Simulation summary

1. MgCu2O3 in Pmmn, N substituting for O (4-fold site), 1 in 24: SevenNet-0 (machine-learned potential) energy of substitution 3.4 eV
2. Hf2Ir6B in Fm-3m: HSE atomic volume 14 Å³ per atom
3. Pb3SnS4 in Pm, neutral sulfur monovacancy (site 4 of 4), 32-atom cell: r2SCAN0 computed largest energy gap near the Fermi level 1.001 eV, computed energy separation between the highest filled and lowest empty states 1.001 eV
4. BaSr3O8 in Fmmm: SevenNet-l3i5 (machine-learned potential) transverse elastic wave velocity in the polycrystal 2.388 km/s, θ_D^el 314.2 K
5. Rh2InSi in P4/mmm, tin atom occupying an indium lattice site, 1 in 8: r²SCAN cell length a 2.904 Å, unit cell dimension c 6.968 Å, average distance from the impurity site to the 12 nearest atoms 2.913 Å, atomic volume change ΔΩ/Ω_0 0.251 %
6. Ga6In2As7Sb in Cm: HSE computed E_gap 0.8 eV
7. Li2SnO3 in Cmc21, (100) surface, 10.1 Å film: HSE06@PBE ionisation energy 7.5 eV
8. (10-11)-oriented HfNi6Ge6 surface in P6/mmm, 3.8 Å film: vdW-DF-cx work function 4.6 eV
9. Ga4Fe4N in I4/mmm: GGA-PBEsol magnetic moment 0.3 μB/atom
10. WAs2 in C2/m, (010) surface, 9.9 Å film: DFT-LDA computed E_gap 0.0 eV
11. AgAu5In4Sb4 in P-1: r²SCAN atomic volume 24 Å³ per atom
12. Zn3WN4 in I-42m, phosphorus atom occupying a nitrogen lattice site, 1 in 16: HSE computed largest energy gap near the Fermi level 2.227 eV, computed energy separation between the highest filled and lowest empty states 2.227 eV; vs experiment: undoped Zn3WN4 (Pmn21): band gap 4.0 eV (powder, diffuse reflectance)